DFT results

tetrataenite (FeNi), (110) facet, 10.5 Å film
functional: PW91
vacuum work function: 4.42 eV

B20 CoSi (space group P213), neutral Si vacancy, 32-atom cell, Co-rich
functional: WC
remark: doubtful: it includes the strain energy of another functional's geometry
E_form: 1.53 eV

CoLaSi (space group P4/nmm, #129), (100) facet, 6.0 Å film
functional: PBEsol
⟨dNN⟩: 2.454 Å
z_max − z_min of the slab's atomic positions: 4.526 Å
min. internuclear distance: 2.247 Å

tantalum nitride (space group P-6m2, #187), (11-20) facet, 7.3 Å film
functional: LDA
N(E) within ~0.2 eV of EF: 0.534 states/eV per atom

tetradymite-type Sb2SeTe2 (space group R-3m, #166), two-dimensional (2D) nanosheet, 2 layers
functional: HSE06
calculated electronic band gap: 0.60 eV
measured: bulk Sb2SeTe2 (R-3m): band gap 0.34 eV (296 K, optical transmission)

Fe4CoNi3Al8 (space group Pm-3m)
functional: PBE
magnetization M: 0.00 μB per atom

GeSi2N4 (space group Cc), Sb substituting for Ge, 1 in 4
functional: PBEsol
total spin magnetic moment of the cell: 0.926 Bohr magnetons
largest local magnetic moment (spin contribution): 0.161 Bohr magnetons

Ga3InSe2S2 (space group P3m1, #156), neutral point defect Va_Se (next to 3 In), 32-atom cell
functional: PBE+D3(BJ)
average nearest-neighbor outward relaxation at the defect site: -0.262 Å
maximum host-atom displacement Δr_max: 0.273 Å

SnGeBi4Se4Te4, neutral Te vacancy (site 4 of 4) in a sheet, 28-atom cell, from the pure elements
functional: PET-OMat-S+D3(BJ) (machine-learned potential)
E_form: 1.87 eV

zinc-blende indium phosphide, (110) facet, 16.8 Å film
functional: PET-OMat-S (machine-learned potential)
specific surface energy: 0.58 J/m²
measured: surface energy 0.86 J/m² ((110) face, fracture surface energy)

MnP-type PdSi (space group Pnma), neutral Si-on-Pd antisite, 32-atom cell
functional: r2SCAN
N(E) within ~0.4 eV of EF: 0.305 states/eV per atom

bismuth bromide (space group C2/m, #12), two-dimensional (2D) nanosheet, 1 layer
functional: HSE06@PBE
calculated minimum direct band gap: 3.925 eV

AlAg3 (space group Pmmn, #59), (100) facet, 9.2 Å film
functional: EAM (force field)
specific surface energy: 0.94 J/m²

SiGe (space group R-3m, #166), point defect As_Ge, 1 in 14
functional: PBEsol
cell parameter a: 3.925 Å
lattice constant c: 19.26 Å
avg. dopant–NN distance (4 neighbors): 2.460 Å
ΔV_atom/V_atom: -0.149 %

Mg3ZnS4 (space group P4/mmm), (110) surface, 7.6 Å film
functional: RPBE
ionisation energy: 4.92 eV

GeSiO4 (space group Pc), (010) surface, 5.1 Å film
functional: PBEsol
calculated electronic band gap: 4.24 eV

MoWTe4, point defect Sc_Mo in a sheet, 1 in 6
functional: PBE
N(E) within ~0.4 eV of EF: 0.335 states/eV per atom

Ni3Fe2Mn (space group Pmmm, #47), (110) facet, 8.1 Å film
functional: PBEsol
magnetization M: 1.80 μB per atom

vacancy-ordered double perovskite cesium tellurium iodide, (111) facet, 13.4 Å film
functional: PBEsol
ionisation energy: 5.68 eV

RbCs3F4 (space group Pm-3m, #221)
functional: PBEsol
effective mass of electrons: 0.42 mₑ

NiMoSi, (110) surface slab, about 10 Å thick (on the ordered crystal's own axes)
functional: PBE
cell parameter a: 3.963 Å
lattice constant b: 5.604 Å
⟨dNN⟩: 2.378 Å
z_max − z_min of the atomic positions: 7.972 Å

beta-CdH2O2, two-dimensional (2D) nanosheet, 4 layers
functional: optB88-vdW
remark: doubtful
hole effective mass mh* harmonically averaged over directions: 1.087 mₑ

CaGe (space group Cmcm, #63)
functional: LDA
ΔHf: -0.76 eV atom⁻¹

GaIn2As3 (space group Imm2, #44), (010) facet, 12.6 Å film
functional: LDA
specific surface energy: 0.67 J/m²

Pb2CaSrO6 (space group I-42m, #121)
functional: SevenNet-l3i5 (machine-learned potential)
ΔHf: -1.67 eV atom⁻¹

Al5PAs4 (space group I-4, #82), neutral point defect As_Al (next to 3 As and 1 P), 30-atom cell, from the pure elements
functional: PET-OMat-S (machine-learned potential)
E_form: 2.21 eV

SnGe2 (space group C2/m, #12), (100) facet, 12.6 Å film, hydrogen-capped
functional: PBE+D3(BJ)
calculated minimum direct band gap: 0.263 eV

monoclinic gallium(III) oxide, (110) facet, 6.0 Å film
functional: MACE-MPA-0 (machine-learned potential)
remark: doubtful: the cells may differ in a second way, such as a distortion that only some of them made, so their differences needn't come from the stated change
specific surface energy: 1.03 J/m²

Ag3Cu3Sn2 (space group Pm)
functional: PBEsol
ΔHf: 0.01 eV atom⁻¹

ZnMg4O5 (space group I4/m, #87), (110) facet, 9.4 Å film
functional: PBEsol
calculated electronic band gap: 2.40 eV

Hf6SrBaO12 (space group R3m, #160)
functional: PBEsol
N(E) within ~0.4 eV of EF: 0.472 states/eV per atom

titanium carbide (space group R-3m, #166), neutral point defect Va_Ti, under +3% of biaxial strain in the (111) plane, 32-atom cell, C-rich
functional: PET-MAD-S 1.6 (machine-learned potential)
E_form: 6.92 eV